Computed values

Crystal	Symmetry	System	Method	Result	experiment
ordered Hf₀.₂₅Zr₀.₇₅O₂	Pm, no. 6	-2.4% (001) biaxial strain	MACE-MPA-0+D3(BJ) (machine-learned potential)	strain energy 12.33 meV per atom; average in-plane stress (σ_xx + σ_yy)/2 (tensile > 0) -7.017 GPa	-
yttrium silver antimonide (YAgSb₂)	P4/nmm, no. 129	-	SevenNet-l3i5 (machine-learned potential)	volume per atom 24.8 Å³/atom	-
B2 S2 Te1	I4₁md, no. 109	under 1.5 GPa pressure	PET-OMat-S (machine-learned potential)	volume per atom 16.7 Å³/atom	-
antifluorite Mg₂Ge	-	-	MACE-MPA-0 (machine-learned potential)	G_Hill 33.49 GPa; Hill-averaged Young's modulus 82.53 GPa; C11 99.36 GPa; C12 27.36 GPa; C44 31.91 GPa; VRH Poisson's ratio 0.232	shear modulus 46.8 GPa (Voigt average from measured stiffnesses), C11 118 GPa (single crystal, 298 K, adiabatic), C12 23 GPa, C44 46.5 GPa (sound velocities)